First-principles data

Neutral Bi(Pt) in PtBiSb (P2_13, No. 198) (cell size N_atoms = 24) was studied in r²SCAN, where its density of states within about 0.4 eV of the Fermi level equals 0.370 states/eV per atom.
Within PBEsol, L10 CoPt (P4/mmm, No. 123) is found to have a density of states within about 0.4 eV of the Fermi level of 1.169 states/eV per atom, a spin polarisation near the Fermi level of -54.20 % and a largest spin moment on one atom of 1.884 μB. Experiment gives it an ordered moment of 1.7 μB (for Co, on a powder).
Within PBEsol, S(N) (site 1 of 2) in Ti8CN3 (P-4m2, No. 115) (1 of 6 replaced) is found to have a density of states within about 0.4 eV of the Fermi level of 0.540 states/eV per atom.
Within mBEEF, neutral W(Mo) (next to 8 W) in W2Mo5 (I4/mmm, No. 139) (cell size N_atoms = 35) is found to have a density of states within about 0.4 eV of the Fermi level of 0.560 states/eV per atom.